Simulation summary

GeSi5 (C2/m)
functional: DFT (PBEsol)
mean Ge–neighbor distance (4 nearest neighbors): 2.398 angstrom

GaAl2P3, (010) film, about 12 Å thick ({110} on the underlying cubic axes)
functional: DFT (PBEsol)
cell length a: 3.861 angstrom
b: 5.455 angstrom
average nearest-neighbor distance: 2.344 angstrom
vertical height h between the lowest and highest atoms: 10.07 angstrom

NiBNBi (No. 129)
functional: PBE+D3(BJ)
cell length a: 3.623 angstrom
c-axis lattice parameter: 7.903 angstrom
mass density: 9.361 g/cm3
average nearest-neighbor distance: 1.889 angstrom
average layer spacing d_avg: 7.903 angstrom

Ge2N2O (No. 36), (010) facet, 8.7 Å film
functional: DFT (LDA)
remark: doubtful: it includes the strain energy of another functional's geometry
γ_surf: 1.75 J/m2

MnOF (No. 62), ultrathin sheet, 1 layer
functional: PBE+U
ionization energy: 7.62 eV

MgSn3O4 (No. 25), ultrathin sheet, 2 layers
functional: rev-vdW-DF2
energy of cleavage: 0.34 J/m2

HfZr5N6 (No. 12)
functional: LDA (VWN)
DOS within ~0.4 eV of EF: 0.318 states/eV per atom

HfZrO4 (No. 115), neutral point defect V_{O} (next to 2 Zr), 24-atom cell
functional: DFT (PBE)
calculated largest energy gap near the Fermi level: 2.739 eV
calculated highest occupied to lowest unoccupied eigenvalue gap: 1.127 eV

NaCl-type SnTe
functional: DFT (PBE)
atomic volume: 32.9 A^3/atom
measured: volume = 31.55 Å³/atom (diffraction)

CdCl2, S substituting for Cl in a sheet, 1 in 24
functional: DFT (LDA)
remark: doubtful: it includes the strain energy of another functional's geometry
energy of substitution: 2.85 eV

CaGa2Sb2 (No. 166), (11-20) facet, 4.4 Å film
functional: DFT (LDA)
calculated band-gap energy: 0.80 eV

YB6 (No. 221), neutral point defect V_{B}, 28-atom cell, Y-rich
functional: DFT (r2SCAN)
energy of formation: 2.39 eV

LiAg2Ge (No. 225), (110) facet, 4.5 Å film
functional: DFT (PBE)
γ_surf: 0.61 J/m2

zinc blende CdSe (No. 216), (110) facet, 6.5 Å film
functional: PBE0@PBE
calculated minimum direct band gap: 3.028 eV
measured: bulk CdSe (zincblende, F-43m): band gap = 1.67 eV

Ta4NbN5 (No. 187), neutral point defect V_{N} (site 3 of 3), 40-atom cell, from the pure elements
functional: DFT (PBEsol)
energy of formation: 5.11 eV

InGaAlN3 (No. 4)
functional: rev-vdW-DF2
electron band mass: 0.18 m_0